compound, space group, case, functional, remark, result, lab value
CdSiCS, P3m1, -, PBEsol, -, unit-cell parameter a 3.333 angstrom; length of lattice vector c 6.408 angstrom; calculated density 4.972 g cm⁻³; mean NN distance 2.082 angstrom; minimum distance from C to its nearest neighbors 1.979 angstrom; longest C bond length in the first coordination shell 2.198 angstrom, -
In2PAs, C2, -, PBE, -, unit-cell parameter a 6.072 angstrom; cell parameter along the b axis 18.22 angstrom; length of lattice vector c 6.073 angstrom; calculated density 4.975 g cm⁻³; mean NN distance 2.612 angstrom; cell angle beta (conventional cell) 90.00 deg, -
InGaAl2N4, P-42m, -, PBEsol, -, unit-cell parameter a 4.562 angstrom; length of lattice vector c 4.546 angstrom; calculated density 5.170 g cm⁻³; mean NN distance 1.945 angstrom; minimum distance from Al to its nearest neighbors 1.913 angstrom; longest Al bond length in the first coordination shell 1.913 angstrom, -
Fe1 Zn13, "C2/m, monoclinic", +1% biaxial strain in the (001) plane, r2SCAN, -, unit-cell parameter a 10.72 angstrom; cell parameter along the b axis 7.529 angstrom; length of lattice vector c 4.978 angstrom; calculated density 7.630 g cm⁻³; mean NN distance 2.533 angstrom; minimum distance from Fe to its nearest neighbors 2.489 angstrom, "Fe1 Zn13 (C2/m): a = 13.408, b = 7.605, c = 5.074 Å (X-ray diffraction, on the paper's own axes); unstrained Fe1 Zn13 (monoclinic, C2/m): density = 7.18 g/cm³"
defect chalcopyrite ZnIn2Te4, -, -1.6% biaxial strain in the (001) plane, PBE, -, unit-cell parameter a 6.149 angstrom; length of lattice vector c 12.80 angstrom; calculated density 5.525 g cm⁻³; mean NN distance 2.733 angstrom; minimum distance from Te to its nearest neighbors 2.688 angstrom; longest Te bond length in the first coordination shell 2.850 angstrom, "unstrained ZnIn2Te4 (defect chalcopyrite, I-4): a = 6.122, c = 12.24 Å (298 K), density = 5.83 g/cm³"
face-centered cubic Ru, -, -, PBE, -, unit-cell parameter a 3.807 angstrom; calculated density 12.17 g cm⁻³; mean NN distance 2.692 angstrom, Ru (phase not stated): density = 12.45 g/cm³ (one of several solid forms)
Co2 Cu3 Ir2 Ni1, "P1, triclinic", +0.8% biaxial strain in the (001) plane, PBE, -, unit-cell parameter a 4.540 angstrom; cell parameter along the b axis 5.250 angstrom; length of lattice vector c 8.546 angstrom; calculated density 12.45 g cm⁻³; mean NN distance 2.511 angstrom; minimum distance from Co to its nearest neighbors 2.445 angstrom, -
Ge3 P8 Si3, "P-6, hexagonal", -, PBEsol, -, unit-cell parameter a 9.783 angstrom; length of lattice vector c 3.735 angstrom; calculated density 2.950 g cm⁻³; mean NN distance 2.276 angstrom, -
Fe1 Mn1 Ni2, "P4/mmm, tetragonal", -, PBEsol, not the ground state, unit-cell parameter a 3.487 angstrom; length of lattice vector c 3.531 angstrom; calculated density 8.822 g cm⁻³; mean NN distance 2.466 angstrom, -
B10 Ni1 Tb2, "Pbam, orthorhombic", -, PBE, -, unit-cell parameter a 5.547 angstrom; cell parameter along the b axis 11.10 angstrom; length of lattice vector c 4.149 angstrom, -
As1 Ga2 P1, "P3m1, trigonal", -, PBE, -, unit-cell parameter a 3.964 angstrom; length of lattice vector c 6.535 angstrom; calculated density 4.580 g cm⁻³; mean NN distance 2.414 angstrom, -
GaAlSb2, Cm, -, r2SCAN, -, unit-cell parameter a 14.44 angstrom; cell parameter along the b axis 4.361 angstrom; length of lattice vector c 12.31 angstrom; calculated density 4.833 g cm⁻³; mean NN distance 2.663 angstrom, -